## Y2ScGaAlN5 (Cm, monoclinic), [100] axis strained uniaxially by -1.5%
DFT (PBEsol) results
energy relative to the unstrained cell: 2.273 meV/atom
uniaxial stress, positive in tension: -3.949 GPa

## face-centered cubic Au
DFT (PBE) results
volume: 18 Å³ per atom
experiment: volume 16.96 Å³/atom (diffraction)

## WNb2ReS8 (P-6m2, hexagonal)
optB88-vdW results
density of states within about 0.4 eV of the Fermi level: 0.537 states/eV per atom

## NiS (Fm-3m, cubic), [111] axis strained uniaxially by +4.5%
DFT-LDA results
net moment: 0.0 μB per atom

## Pb6S5Se (P-3m1, trigonal)
DFT (PBEsol) results
energy of formation: -0.6 eV per atom

## Mg3SSeTe (P3m1), -0.5% uniaxial strain along [11-20]
r2SCAN+rVV10 results
hole mass (harmonic mean over directions): 0.512 m_e

## β′-MgAg
TPSS results
volume: 18 Å³ per atom
experiment: volume 16.85 Å³/atom (diffraction)

## Co (Fd-3m, cubic)
DFT (PBE) results
volume: 11 Å³ per atom
experiment: Co (Fm-3m): volume 11.13 Å³/atom (291 K, diffraction)

## Sc2InGaN4 (Pmm2, orthorhombic)
HSE06 hybrid DFT results
computed smallest direct gap: 2.999 eV

## MoTe2, sheet
DFT (PBEsol) results
electron affinity: 3.7 eV

## AuCdSi8 (Cmmm)
PET-OMat-S (machine-learned potential) results
remark: doubtful: it relaxed to a cell whose proportions differ from the given one's by over 8%
lowest optical phonon at the zone centre (negative if imaginary): 40.90 cm⁻¹

## Ga2TeS (P-6m2)
HSE06 hybrid DFT results
computed smallest direct gap: 0.680 eV

## SnSiC2 (P-4m2, tetragonal)
HSE06@PBE results
computed band gap: 1.9 eV

## CdGeSi2O7 (C2), on the lattice of CdSnSi2O7
DFT (PBEsol) results
mean distance to the nearest neighbour: 1.746 Å
mean distance from the Ge site to its 6 nearest neighbours: 1.978 Å

## Rb2K2PCl (R-3m)
DFT (PBE) results
volume: 43 Å³ per atom

## wurtzite BeO (P63mc), -1.6% uniaxial strain along [0001]
DFT (PBEsol) results
remark: without LO-TO splitting
top optical phonon: 877 cm⁻¹
experiment: unstrained BeO (bromellite, P63mc): highest zone-centre phonon 1097 cm⁻¹ (Raman)

## W2Se3Te, sheet, +1.6% biaxial strain in its plane
r2SCAN+SOC results
mean electron mass: 0.38 electron masses

## In5PAs4 (R3m, rhombohedral)
PBE+D3(BJ) results
bulk modulus: 58 GPa

## NbMoSe4 (P-6m2), -2.4% biaxial strain in the (0001) plane
rev-vdW-DF2 results
strain normal to the (0001) plane: 1.028 %

## TaNbP2 (P-6m2, hexagonal)
DFT (PBE) results
energy of formation: -1.0 eV per atom

## Ge2Sn5C (Pm, monoclinic)
PET-MAD-S 1.6 (machine-learned potential) results
energy of formation: 0.4 eV per atom

## YTaO4 (P-4m2)
rSCAN results
computed band gap: 2.8 eV
experiment: YTaO4 (phase not stated): optical gap 5.1 eV (undoped, absorption and luminescence spectra)

## ZnSnO2 (Pm, monoclinic)
BLYP results
computed smallest direct gap: 1.335 eV

## 15R-SiC, (0001) biaxial strain, ε = -0.5%
GFN1-xTB (tight binding) results
volume: 11 Å³ per atom
experiment: unstrained SiC (P3m1): volume 10.35 Å³/atom (diffraction)